DFT results

## orthorhombic Ca3TaN3 in Cmcm
r²SCAN results
remark: without LO-TO splitting
maximum zone-center phonon frequency (no LO-TO splitting): 803 cm⁻¹

## InAl3N3As in R3m, +0.75% biaxial strain in the (0001) plane
r²SCAN results
remark: doubtful: the k-mesh, or the interpolation on it, may be too coarse; without LO-TO splitting
maximum zone-center phonon frequency (no LO-TO splitting): 726 cm⁻¹

## tetragonal CdIn2O4 in P-42m
r²SCAN results
remark: without LO-TO splitting
maximum zone-center phonon frequency (no LO-TO splitting): 615 cm⁻¹

## rock-salt SnSb in Fm-3m
r²SCAN results
remark: without LO-TO splitting
maximum zone-center phonon frequency (no LO-TO splitting): 70 cm⁻¹

## ScHfCuZn in P4mm
PET-OMAD-S (machine-learned potential) results
remark: without LO-TO splitting
maximum zone-center phonon frequency (no LO-TO splitting): 217 cm⁻¹

## rhombohedral Na4BaBi2 in R-3m
HSE results
remark: without LO-TO splitting
maximum zone-center phonon frequency (no LO-TO splitting): 187 cm⁻¹

## Zr2PdN in R-3m
PET-OMat-S (machine-learned potential) results
remark: without LO-TO splitting
maximum zone-center phonon frequency (no LO-TO splitting): 486 cm⁻¹

## Pd2Au2Al in I4/mmm
PET-OMAD-S (machine-learned potential) results
remark: without LO-TO splitting
maximum zone-center phonon frequency (no LO-TO splitting): 314 cm⁻¹

## LiVOsSi in F-43m
GGA-PBEsol results
remark: without LO-TO splitting
maximum zone-center phonon frequency (no LO-TO splitting): 500 cm⁻¹

## trigonal LaY2NC2 in P-3m1, +2% biaxial strain in the (0001) plane
PET-OMAD-S (machine-learned potential) results
remark: without LO-TO splitting
maximum zone-center phonon frequency (no LO-TO splitting): 446 cm⁻¹

## rhombohedral CdZn4Se2Te3 in R3m, +1% uniaxial strain along [1-100]
PET-OMat-S (machine-learned potential) results
remark: without LO-TO splitting
maximum zone-center phonon frequency (no LO-TO splitting): 211 cm⁻¹

## chloromagnesite (MgCl2), +5.4% shear strain between [1-100] and [11-20]
r2SCAN+D3(BJ) results
remark: without LO-TO splitting
maximum zone-center phonon frequency (no LO-TO splitting): 355 cm⁻¹

## rock-salt InN, +1% uniaxial strain along [111], other dimensions held
PET-OMAD-S (machine-learned potential) results
remark: without LO-TO splitting
maximum zone-center phonon frequency (no LO-TO splitting): 284 cm⁻¹
expt.: InN (F-43m): highest zone-centre phonon 457 cm⁻¹ (film, Raman scattering)

## rhombohedral Au3NbSe3Te in R3m
PET-OMAD-S (machine-learned potential) results
remark: without LO-TO splitting
maximum zone-center phonon frequency (no LO-TO splitting): 268 cm⁻¹

## orthorhombic MgYZn4 in Immm
GGA-PBEsol results
remark: without LO-TO splitting
maximum zone-center phonon frequency (no LO-TO splitting): 237 cm⁻¹

## cubic SrGeCl6 in Fm-3m
GGA-PBEsol results
remark: without LO-TO splitting
maximum zone-center phonon frequency (no LO-TO splitting): 335 cm⁻¹

## SnSi4Ge2C in Pm
HSE results
remark: without LO-TO splitting
maximum zone-center phonon frequency (no LO-TO splitting): 764 cm⁻¹

## rhombohedral Sn3Te2Se in R32
r²SCAN results
remark: without LO-TO splitting
maximum zone-center phonon frequency (no LO-TO splitting): 99 cm⁻¹

## orthorhombic Ti2Rh4SiGe in Cmmm
HISS results
remark: without LO-TO splitting
maximum zone-center phonon frequency (no LO-TO splitting): 379 cm⁻¹

## Cs2AgIrCl6 in P-3m1
GGA-PBEsol results
remark: without LO-TO splitting
maximum zone-center phonon frequency (no LO-TO splitting): 313 cm⁻¹

## cubic La3YO in Pm-3m, at 1.5 GPa
HSE results
remark: without LO-TO splitting
maximum zone-center phonon frequency (no LO-TO splitting): 281 cm⁻¹

## In4Pd4BiSb3 in P-43m
MACE-MPA-0 (machine-learned potential) results
remark: without LO-TO splitting
maximum zone-center phonon frequency (no LO-TO splitting): 138 cm⁻¹

## trigonal Ba2H3Br in P-3m1, +4.5% shear strain between [11-20] and [1-100]
AM05 results
remark: without LO-TO splitting
maximum zone-center phonon frequency (no LO-TO splitting): 891 cm⁻¹

## tetragonal TaCo2B2 in I4/mmm
HSE results
remark: without LO-TO splitting
maximum zone-center phonon frequency (no LO-TO splitting): 653 cm⁻¹